Computed values

Crystal & Symmetry & Case & Theory & Remark & Result & experimental value \\
\hline
H7Hf4O & P-43m & - & SCAN & - & density of states within about 0.4 eV of the Fermi level 0.283 states/eV per atom & - \\
MoN (molybdenum mononitride) & P63/mmc & - & DFT (r2SCAN) & - & density of states within about 0.4 eV of the Fermi level 0.380 states/eV per atom & - \\
PSeTh & P4/nmm & - & revTPSS & doubtful: the cells may differ in a second way, such as a distortion that only some of them made, so their differences needn't come from the stated change & density of states within about 0.4 eV of the Fermi level 0.286 states/eV per atom & - \\
CGePb2 & R3m & - & DFT (PBEsol) & - & density of states within about 0.4 eV of the Fermi level 0.269 states/eV per atom & - \\
TiSnS2Te2 & P3m1 & - & DFT-LDA & - & density of states within about 0.4 eV of the Fermi level 0.470 states/eV per atom & - \\
AuCuSn2 & Pmma & - & DFT (PBEsol) & - & density of states within about 0.4 eV of the Fermi level 0.351 states/eV per atom & - \\
AsW & P63mc & - & DFT-LDA & - & density of states within about 0.4 eV of the Fermi level 0.951 states/eV per atom & - \\
C3HfNbTa & P3m1 & - & DFT (r2SCAN) & - & density of states within about 0.4 eV of the Fermi level 0.264 states/eV per atom & - \\
GePb2Sn & P3m1 & - & DFT (PBEsol) & - & density of states within about 0.4 eV of the Fermi level 0.295 states/eV per atom & - \\
AsCoMn & F-43m & - & optB86b-vdW & - & density of states within about 0.4 eV of the Fermi level 0.578 states/eV per atom; spin polarisation near the Fermi level 93.65 %; largest spin moment on one atom 3.035 μB & - \\
CNb2O & R-3m & - & DFT (r2SCAN) & - & density of states within about 0.4 eV of the Fermi level 0.298 states/eV per atom & - \\
FeNi2Pt & P2/m & - & DFT (PBEsol) & - & density of states within about 0.4 eV of the Fermi level 1.096 states/eV per atom; spin polarisation near the Fermi level -58.29 %; largest spin moment on one atom 2.833 μB & - \\
Re3Ir & I4/mmm & - & DFT (r2SCAN) & - & density of states within about 0.4 eV of the Fermi level 0.725 states/eV per atom & - \\
Mn2Ni2SeSTe2 & P3m1 & 1 + 1 superlattice & DFT-LDA & - & density of states within about 0.4 eV of the Fermi level 0.594 states/eV per atom; spin polarisation near the Fermi level 12.30 %; largest spin moment on one atom 3.750 μB & - \\
antiperovskite CGaMn3 & Pm-3m & - & DFT-LDA & - & density of states within about 0.4 eV of the Fermi level 0.959 states/eV per atom; spin polarisation near the Fermi level -10.77 %; largest spin moment on one atom 1.189 μB & ordered moment 1.54 μB (powder, for Mn, 150 K, neutron diffraction) \\
AgPd & P3m1 & (2,2) superlattice & DFT (PBEsol) & doubtful & density of states within about 0.4 eV of the Fermi level 0.727 states/eV per atom & - \\
TaNbC2 & P-3m1 & - & DFT (PBE) & - & density of states within about 0.4 eV of the Fermi level 0.427 states/eV per atom & - \\
PtSSeSnTe2 & P3m1 & (1,1) superlattice & DFT-LDA & - & density of states within about 0.4 eV of the Fermi level 0.416 states/eV per atom & - \\
FeCoPt3PdNi2 & Pmm2 & 1 + 1 superlattice & DFT (PBEsol) & - & density of states within about 0.4 eV of the Fermi level 1.166 states/eV per atom; spin polarisation near the Fermi level -54.99 %; largest spin moment on one atom 3.142 μB & - \\
AlGeNi2 & P4/mmm & - & DFT (PBE) & - & density of states within about 0.4 eV of the Fermi level 0.381 states/eV per atom & - \\
ZrRu3C & Pm-3m & - & DFT (PBEsol) & - & density of states within about 0.4 eV of the Fermi level 0.351 states/eV per atom & - \\
MoNbSe4 & P-6m2 & - & DFT-LDA & doubtful & density of states within about 0.4 eV of the Fermi level 0.391 states/eV per atom & - \\
Co2NiPtCu4 & P4mm & 2 + 2 superlattice & DFT (PBE) & - & density of states within about 0.4 eV of the Fermi level 0.839 states/eV per atom; spin polarisation near the Fermi level -54.31 %; largest spin moment on one atom 1.694 μB & - \\
Li2CuGe & F-43m & - & RPBE & - & density of states within about 0.4 eV of the Fermi level 0.264 states/eV per atom & - \\